Bi2TeSe (space group P3m1), Sn substituting for Bi (site 6 of 6), 5.56% Sn by PBE+D3(BJ) → lattice constant a 4.292 Å, lattice constant c 23.48 Å, mean distance from the doped site to its 6 nearest neighbours 3.152 Å, change in volume per atom -0.097 %
GaTi2 (space group P6_3/mmc, no. 194), (10-10) facet, slab thickness = 15.5 Å by LDA → work function 4.0 eV
MnFeNi (space group P3m1) by MACE-MPA-0 (machine-learned potential) → volume 11 Å³/atom
ordered In0.5Ga0.5As (space group P3m1, no. 156) by PBEsol → lattice constant a 4.140 Å, lattice constant c 6.845 Å
Cd2BaSb2 (space group P-3m1, no. 164), (10-11) facet, slab thickness = 7.5 Å by PBE → ionization energy 3.8 eV
AlW2Si3 (space group P4mm, no. 99), (110) facet, slab thickness = 4.6 Å by PBE → mean distance to the nearest neighbour 2.561 Å, distance between the film's outermost nuclei 2.851 Å, shortest distance between two atoms 2.537 Å
La2H5 (space group I4_1/amd, no. 141) by LDA → density of states within about 0.4 eV of the Fermi level 0.181 states/eV per atom
SnMn3 (space group P6_3/mmc, no. 194), substitutional lead on the tin site, 1-in-6 replacement by PBE (remark: doubtful: it includes the strain energy of another functional's geometry) → substitution energy 1.2 eV
sphalerite-type cadmium(II) telluride, substitutional mercury on the cadmium site, 1-in-16 replacement by LAK (remark: doubtful: it includes the strain energy of another functional's geometry) → substitution energy 1.2 eV
2H-zinc(II) sulfide, (10-10) facet, slab thickness = 13.3 Å by PBE → ionization energy 6.0 eV; vs observed: ZnS (phase not stated): ionisation energy 7.5 eV (photothreshold)
SnZrSr2O6 (space group I4/m, no. 87) by MACE-MPA-0+D3(BJ) (machine-learned potential) → volume 14 Å³/atom
MoCrAl (space group I4mm) by PBE+rVV10L → density of states within about 0.2 eV of the Fermi level 0.882 states/eV per atom, mean Fermi velocity 2.795 10⁵ m/s
LaYO3 (space group R32), (10-10) surface, 3.5 Å film by r2SCAN → ionization energy 5.1 eV
ordered W0.6Mo0.4 (space group C2/m, no. 12), (001) facet, slab thickness = 10.0 Å by PBEsol → surface energy 3.7 J/m2
Hf2Ti2CN3 (space group R-3m), neutral N vacancy (next to 3 Hf and 3 Ti), 32-atom cell by rSCAN → density of states within about 0.4 eV of the Fermi level 0.291 states/eV per atom
TaFePtNi (space group P4mm) by PBE → lattice constant a 2.775 Å, lattice constant c 7.349 Å
Pb2SeTe (space group P4mm), (110) surface, 6.3 Å film by HSE06@PBE → calculated smallest direct gap 1.478 eV; vs observed: bulk PbSe0.5Te0.5 (alloy, Fm-3m): band gap 0.3 eV (300 K, optical gap)
Li2TaSbO6 (space group R3), neutral Sb vacancy, 40-atom cell by PBEsol → net spin moment of the cell 5 μB, largest spin moment on one atom 0.801 μB
WZ aluminium arsenide, (11-20) facet, slab thickness = 12.0 Å by HSE06 → calculated band gap 2.2 eV; vs observed: bulk AlAs (F-43m): band gap 2.16 eV
CuLiClBr (space group P3m1, no. 156) by PET-MAD-S 1.6 (machine-learned potential) → elastic constant C44 7.67 GPa, Poisson's ratio (Hill average) 0.381, longitudinal speed of sound in a polycrystal 3.756 km/s, transverse speed of sound in a polycrystal 1.649 km/s, elastic Debye temperature 199.7 K
NiAs-type chromium monoantimonide, (10-10) facet, slab thickness = 13.9 Å by PBEsol (remark: doubtful: it includes the strain energy of another functional's geometry) → surface energy 1.2 J/m2
CdSe, (110) film, about 9 Å thick, with Te for the outermost Se by HSE06@PBE → calculated smallest direct gap 1.858 eV
CuPt-type In0.5Ga0.5P, (11-20) facet, slab thickness = 6.0 Å by r2SCAN → electron affinity 4.7 eV
Rh3Hf (space group Pm-3m, no. 221), (111) facet, slab thickness = 6.7 Å by PBEsol → density of states within about 0.2 eV of the Fermi level 1.150 states/eV per atom
SnGeO4 (space group Cmmm) by PBEsol (remark: doubtful) → mean electronic relative permittivity 4.641, long-wavelength refractive index (mean over directions) 2.154
Ru2NbTi (space group Fm-3m, no. 225), (110) facet, slab thickness = 8.7 Å by PBEsol → work function 4.5 eV
MgZn2S2Se (space group P3m1) by PBE → volume 22 Å³/atom
Zr2HfN3 (space group P-3m1, no. 164) by SevenNet-0 (machine-learned potential) → elastic constant C44 121.3 GPa, Poisson's ratio (Hill average) 0.337, longitudinal speed of sound in a polycrystal 6.569 km/s, transverse speed of sound in a polycrystal 3.255 km/s, elastic Debye temperature 473.8 K
ordered K0.5Na0.5LiSe (space group P4mm, no. 99), neutral antisite potassium on the sodium sublattice, supercell size: 24 atoms, reference: pure elements by PBE → defect formation energy -0.2 eV
elemental selenium (Se) (space group P3_121, no. 152), substitutional iodine dopant, 1-in-27 replacement by PBE+D3(BJ) → calculated widest gap near the Fermi level 0.203 eV, calculated gap between filled and empty levels 0.000 eV; vs observed: undoped Se (P3121): band gap 1.8 eV (0 K)
NbTi (space group I4_1/amd, no. 141) by MACE-MPA-0 (machine-learned potential) → volume 18 Å³/atom
InBP2 (space group R3m) by r2SCAN → density of states within about 0.4 eV of the Fermi level 0.044 states/eV per atom